With DFT (r2SCAN), we obtain for tetragonal SrCuO₂ (-3.6% biaxial strain in the (100) plane) a computed band gap of 0.0 eV. In experiments on unstrained SrCuO2 (phase not stated), the optical gap is 1.8 eV (charge-transfer gap).
With DFT (LDA), we obtain for ordered SnSSe₀.₂₅Te₀.₇₅ (P3m1, #156) (+2% biaxial strain in the (0001) plane) a density of states within about 0.4 eV of the Fermi level of 0.296 states/eV per atom.
Calculations on In₅N₂P₂Sb (R3m, #160) (at 4 GPa) with BEEF-vdW yield a volume of 23 Å³ per atom.
With DFT (PBEsol), we obtain for SrCa₂Te₃ (P-3m1, #164) (remark: without LO-TO splitting) a highest zone-center phonon frequency of 215 cm⁻¹.
With DFT (PBEsol), we obtain for MnCoGe (P-62m, #189) (remark: without LO-TO splitting) a highest zone-center phonon frequency of 337 cm⁻¹.
Calculations on NbVO5 (P4/nmm) with evGW@r2SCAN yield a computed band gap of 4.0 eV.
With hybrid DFT (HSE06), we obtain for Ti₃Ge (Pm-3n, #223) a computed band gap of 0.0 eV.
Calculations on SrSbO₃ (C2/m, #12) with hybrid DFT (HSE06) yield a formation energy of -2.1 eV per atom.
With DFT (PBEsol), we obtain for Mg₃PbZn₂S₆ (P1, #1) a formation energy of -1.0 eV per atom.
Calculations on C4H5IN2O (P-1) (-4.5% biaxial strain in the (010) plane) with DFT (LDA) yield a computed smallest direct gap of 3.458 eV.
Calculations on NaAg₂AlCl₆ (R3, #146) (+2.4% biaxial strain in the (10-10) plane) with hybrid DFT (HSE06) yield a computed smallest direct gap of 4.255 eV.
Calculations on germanium(II) sulfide (F-43m, #216) with r2SCAN+rVV10 yield a formation energy of 0.1 eV per atom. Experiment gives GeS (Pnma) a formation enthalpy of -69 kJ/mol, or -0.358 eV/atom (298 K).
Calculations on CaPdGa₂Ge (I4mm, #107) with optB86b-vdW yield a density of states within about 0.2 eV of the Fermi level of 0.329 states/eV per atom.
Calculations on MgNiC₂ (P4/nmm, #129) with PET-OMat-S (machine-learned potential) yield a bulk modulus of 135 GPa.
With DFT (r2SCAN), we obtain for Nb₅Ag (Cmmm, #65) a density of states within about 0.2 eV of the Fermi level of 0.910 states/eV per atom.
Calculations on bismuth orthotantalate (I4₁/amd, #141) with DFT (PBEsol) yield a bulk modulus of 124 GPa.
With DFT (PBEsol), we obtain for LaAgIn₅ (P4/mmm, #123) (-0.75% biaxial strain in the (001) plane) a density of states within about 0.2 eV of the Fermi level of 0.435 states/eV per atom, an energy relative to the unstrained cell of 0.660 meV/atom and a mean in-plane stress, positive in tension of -0.564 GPa.
With hybrid DFT (HSE06), we obtain for Ag₃RuF₇ (Cm, #8) a computed band gap of 2.0 eV.
With LDA+SOC, we obtain for BaRh₂Sn (Pmmn, #59) a volume of 23 Å³ per atom.
With r2SCAN0, we obtain for C₁₄H₁₀N₄O₄ (P-1, #2) (-2.4% uniaxial strain along [100], other dimensions held) a computed smallest direct gap of 5.174 eV.
Calculations on CaMnSb2 (P4/nmm) (+3% biaxial strain in the (001) plane, other dimensions held) with DFT (r2SCAN) yield a largest spin moment on one atom of 4.135 μB, an energy relative to the unstrained cell of 17.78 meV/atom and a mean in-plane stress, positive in tension of 3.373 GPa.
Calculations on monoclinic perovskite bismuth manganese trioxide (C2/c, #15) (no spin) with DFT (r2SCAN) yield a lattice constant a of 9.394 Å, a lattice constant b of 5.342 Å, a lattice constant c of 9.496 Å, a density of 9.250 g/cm³ and a mean distance to the nearest neighbour of 2.006 Å. In experiments on BiMnO3 (perovskite), the density is 8.43 g/cm³ (from unit-cell volume). In experiments on BiMnO3 (C2/c), a = 9.541, b = 5.613, c = 9.863 Å (polycrystal, 300 K, neutron powder diffraction, on the paper's own axes).
Calculations on a free-standing 2D crystal of SnZnSe₂ (+3.6% biaxial strain in its plane) with HSE06@PBE (remark: doubtful) yield an ionization potential of 5.9 eV.
With r2SCAN+D3(BJ), we obtain for HfTiZrS₃Se₃ (R3, #146) a lattice constant a of 6.292 Å, a lattice constant c of 17.91 Å, a density of 5.280 g/cm³ and a mean distance to the nearest neighbour of 2.510 Å.